- rhombohedral strontium zirconium arsenide SrZrAs2 (R-3m): PET-MAD-S 1.6 (machine-learned potential) shear modulus (Hill average) 50.24 GPa, Young's modulus (Hill average) 121.2 GPa, elastic constant C11 133.5 GPa, elastic constant C12 28.04 GPa, elastic constant C13 42.71 GPa, elastic constant C33 124.4 GPa
- ReO3-type tungsten trioxide: AM05 shear modulus (Hill average) 130.9 GPa, Young's modulus (Hill average) 333.6 GPa, elastic constant C11 644.3 GPa, elastic constant C12 46.22 GPa, elastic constant C44 69.66 GPa
- monoclinic hafnium niobium titanium silicide Hf2NbTiSi4 (Pm): SevenNet-0 (machine-learned potential) shear modulus (Hill average) 61.93 GPa, Young's modulus (Hill average) 164.0 GPa
- zincblende indium phosphide: PET-OMat-S (machine-learned potential) shear modulus (Hill average) 30.76 GPa, Young's modulus (Hill average) 78.45 GPa, energy relative to the wurtzite structure -2.23 meV/atom [experimental value: shear modulus 33 GPa, Young's modulus 89 GPa]
- hcp silver (P63/mmc): GFN1-xTB (tight binding) shear modulus (Hill average) 25.70 GPa, Young's modulus (Hill average) 71.63 GPa, elastic constant C11 144.7 GPa, elastic constant C12 100.2 GPa, elastic constant C13 89.52 GPa, elastic constant C33 163.4 GPa [experimental value: Ag (Fm-3m): shear modulus 28 GPa (approximate); Ag (phase not stated): Young's modulus 80 GPa (polycrystal, 77 K, tape vacuum annealed at 800 C, mainly {110}<uvw> texture, tensile test)]
- tetragonal MgI2 (magnesium iodide) (P42/nmc): rVV10 shear modulus (Hill average) 6.32 GPa, Young's modulus (Hill average) 16.67 GPa, elastic constant C11 33.31 GPa, elastic constant C12 4.59 GPa, elastic constant C13 11.55 GPa
- In5Ga2P4As3 (R3m): GFN1-xTB (tight binding) shear modulus (Hill average) 20.58 GPa, Young's modulus (Hill average) 55.68 GPa, elastic constant C11 92.06 GPa, elastic constant C12 46.33 GPa, elastic constant C13 44.13 GPa, elastic constant C33 115.9 GPa
- MgSiN2 (P3m1): PET-OMat-S+D3(BJ) (machine-learned potential) shear modulus (Hill average) 87.77 GPa, Young's modulus (Hill average) 222.0 GPa, elastic constant C11 295.4 GPa, elastic constant C12 106.0 GPa, elastic constant C13 68.03 GPa, elastic constant C33 340.7 GPa [experimental value: MgSiN2 (Pna21): shear modulus 113 GPa (powder), Young's modulus 281 GPa (ceramic)]
- tetragonal Al4AsSb3 (I-42m): PET-OMAD-S (machine-learned potential) shear modulus (Hill average) 30.65 GPa, Young's modulus (Hill average) 77.43 GPa, elastic constant C11 83.09 GPa, elastic constant C12 40.52 GPa, elastic constant C13 40.54 GPa, elastic constant C33 81.18 GPa
- TiInO3 (R3c): SevenNet-l3i5 (machine-learned potential) shear modulus (Hill average) 41.80 GPa, Young's modulus (Hill average) 108.2 GPa, elastic constant C11 145.1 GPa, elastic constant C12 58.17 GPa, elastic constant C13 60.78 GPa, elastic constant C33 138.8 GPa
- orthorhombic magnesium cadmium mercury selenide MgCd2HgSe4 (Pmm2): DFT (PBE) shear modulus (Hill average) 14.97 GPa, Young's modulus (Hill average) 40.38 GPa, Poisson's ratio (Hill average) 0.348, longitudinal speed of sound in a polycrystal 3.443 km/s, transverse speed of sound in a polycrystal 1.661 km/s
- La3MnAl2O9 (P4/mmm): PET-OMat-S (machine-learned potential) shear modulus (Hill average) 97.10 GPa, Young's modulus (Hill average) 244.9 GPa, elastic constant C11 303.6 GPa, elastic constant C12 116.8 GPa, elastic constant C13 124.3 GPa, elastic constant C33 217.2 GPa
- Zn4SO7 (F-43m): PET-MAD-S 1.6 (machine-learned potential) shear modulus (Hill average) 33.47 GPa, Young's modulus (Hill average) 93.09 GPa, elastic constant C11 162.6 GPa, elastic constant C12 131.3 GPa, elastic constant C44 55.45 GPa, Poisson's ratio (Hill average) 0.391
- cubic Pb4SSe3 (Pm-3m): DFT (PBE) shear modulus (Hill average) 27.06 GPa, Young's modulus (Hill average) 68.24 GPa, elastic constant C11 114.5 GPa, elastic constant C12 14.15 GPa, elastic constant C44 17.43 GPa
- CSi11 (R3): DFT (LDA) shear modulus (Hill average) 69.92 GPa, Young's modulus (Hill average) 171.9 GPa, elastic constant C11 209.8 GPa, elastic constant C12 59.73 GPa, elastic constant C13 41.02 GPa
- rock-salt TlBr (Fm-3m): rSCAN shear modulus (Hill average) 6.49 GPa, Young's modulus (Hill average) 17.55 GPa, elastic constant C11 44.88 GPa, elastic constant C12 7.06 GPa, elastic constant C44 2.55 GPa [experimental value: TlBr (Pm-3m): shear modulus 8.9 GPa, Young's modulus 23 GPa]
- orthorhombic scandium aluminum nitride Sc3AlN4 (Pmmm): PET-OMat-S (machine-learned potential) shear modulus (Hill average) 149.2 GPa, Young's modulus (Hill average) 360.3 GPa, Poisson's ratio (Hill average) 0.207, longitudinal speed of sound in a polycrystal 9.847 km/s, transverse speed of sound in a polycrystal 5.983 km/s, elastic Debye temperature 889.0 K
- fluorite-type NbH2 (Fm-3m): MACE-MPA-0 (machine-learned potential) shear modulus (Hill average) 57.44 GPa, Young's modulus (Hill average) 159.1 GPa, elastic constant C11 301.7 GPa, elastic constant C12 195.7 GPa, elastic constant C44 60.60 GPa, Poisson's ratio (Hill average) 0.385
- anti-Ruddlesden-Popper Ca4OSb2, at the lattice parameters of Ca4Bi2O: r²SCAN+rVV10 shear modulus (Hill average) 35.62 GPa, Young's modulus (Hill average) 85.68 GPa, elastic constant C11 103.0 GPa, elastic constant C12 21.31 GPa, elastic constant C13 24.86 GPa
- monoclinic NiInSn intermetallic (Cm): PET-OMat-S (machine-learned potential) shear modulus (Hill average) 33.98 GPa, Young's modulus (Hill average) 89.21 GPa, Poisson's ratio (Hill average) 0.313, longitudinal speed of sound in a polycrystal 3.948 km/s, transverse speed of sound in a polycrystal 2.061 km/s, elastic Debye temperature 252.0 K
- trigonal C2SiSn (P3m1), at the lattice parameters of PbSiC2: MACE-MPA-0 (machine-learned potential) shear modulus (Hill average) 76.82 GPa, Young's modulus (Hill average) 185.0 GPa, elastic constant C11 216.5 GPa, elastic constant C12 62.45 GPa, elastic constant C13 33.13 GPa, elastic constant C33 248.3 GPa
- CuTaRuCo5 (Pmm2): MACE-MPA-0 (machine-learned potential) shear modulus (Hill average) 86.48 GPa, Young's modulus (Hill average) 226.2 GPa, Poisson's ratio (Hill average) 0.308, longitudinal speed of sound in a polycrystal 5.351 km/s, transverse speed of sound in a polycrystal 2.818 km/s, elastic Debye temperature 407.5 K
- hexagonal hafnium niobium nitride HfNbN2 (P-6m2): SevenNet-0 (machine-learned potential) shear modulus (Hill average) 95.71 GPa, Young's modulus (Hill average) 258.8 GPa, elastic constant C11 368.5 GPa, elastic constant C12 231.2 GPa, elastic constant C13 231.4 GPa, elastic constant C33 541.1 GPa
- rhombohedral lead cadmium sulfide Pb3CdS4 (R-3m): PET-MAD-S 1.6 (machine-learned potential) shear modulus (Hill average) 22.80 GPa, Young's modulus (Hill average) 60.80 GPa, elastic constant C11 84.20 GPa, elastic constant C12 48.74 GPa, elastic constant C13 47.87 GPa, elastic constant C33 89.76 GPa